First-principles data

AlBNAs (space group R3m)
functional: DFT-HSE06
calculated direct band gap: 1.462 eV

stishovite (SiO2) (space group P42/mnm), +1% uniaxial strain along [100]
functional: DFT-PBEsol
calculated direct band gap: 5.436 eV
measured: unstrained SiO2 (P42/mnm): optical gap = 8.75 eV (single crystal, 290 K, optical absorption threshold)

MgZnO2 (space group P4/mmm), +2.4% biaxial strain in the (001) plane
functional: DFT-PBEsol
calculated direct band gap: 2.635 eV
measured: MgZnO2 (alloy, P63mc): band gap = 4.5 eV (film)

zinc blende AlAs (space group F-43m)
functional: DFT-HSE06
calculated direct band gap: 2.849 eV
measured: smallest direct gap = 3.02 eV (at room temperature)

ZB InP, at 4 GPa
functional: r2SCANh
calculated direct band gap: 1.926 eV
measured: InP (F-43m): band gap = 1.3 eV (p-type)

zinc blende GaP (space group F-43m), -0.8% biaxial strain in the (001) plane
functional: HSE06@PBE
calculated direct band gap: 2.837 eV
measured: unstrained GaP (F-43m): smallest direct gap = 2.78 eV (E0 end point of the alloy series)

B3 BeS
functional: DFT-r2SCAN
calculated direct band gap: 6.204 eV

NaCl-type SrO, at 3 GPa
functional: PBE0@PBE
calculated direct band gap: 5.801 eV
measured: SrO (NaCl structure, Fm-3m) at ambient pressure: smallest direct gap = 5.79 eV (2 K, at X)